First-principles data

ZnBeGe2N4 (I-4), (110) surface by r2SCAN+rVV10 (remark: from the mean of two faces 0.6 eV apart) => semilocal electron affinity 3.44 eV, semilocal ionisation energy 6.34 eV
L12 TaRh$_3$ by DFT (PBEsol) => magnetic moment 0.00 μB/atom
La$_2$IrCu$_3$ intermetallic (R$\bar{3}$m), (11$\bar{2}$3) surface plane by DFT (r2SCAN) => surface energy 0.88 J/m2
hafnium gallium carbide Hf$_3$GaC$_2$ (P6$_3$/mmc) by DFT (PBEsol) => density 11.82 g/cm³, energy above competing phases -13 meV/atom, states at Fermi level 0.23 per eV per atom
calcium indium bromide CaInBr$_3$ (Cmcm) by a hybrid's calculation of manganese's light (HSE06 ΔSCF on r2SCAN+U's structure, scaled to measurement) => energy of Mn²⁺'s emission 2.023 eV
Ge4TeSe3 (Pmn21), As on Se's site by the study of a defect (r2SCAN+rVV10, against HSE06's band edges) => defect's formation energy in mid-gap, under the growth that favours it 0.16 eV, defect's formation energy in mid-gap on its cheapest site, under the growth that favours it 0.16 eV
zinc-blende FeN (F-43m), no spin by DFT (r2SCAN) => formation energy -0.02 eV/atom
potassium cadmium tin oxide K$_2$CdSnO$_4$ (C2), (1 0 0) surface plane by r2SCAN+rVV10 => semilocal electron affinity 4.33 eV, semilocal ionisation energy 6.54 eV
C1 La1 O1 (C2/m) by DFT (r2SCAN) => calculated band gap 3.39 eV
Ca3Si2P4 (P21/c), Si on P's site by the study of a defect (r2SCAN, against HSE06's band edges) => defect's formation energy in mid-gap, under the growth that favours it 0.95 eV
HfTiRu$_2$ intermetallic (P4/mmm) by DFT (r2SCAN) (remark: 45% if the elements aren't told apart) => share of the equilibrium shape on its main form of face 29 %
iron cobalt germanide FeCo$_2$Ge$_2$ (Pmma), (0 0 1) surface plane by DFT (r2SCAN) => adsorption energy of H by r2SCAN -0.79 eV, adsorption energy of N by r2SCAN 0.21 eV, adsorption energy of H less that of N by r2SCAN -1.01 eV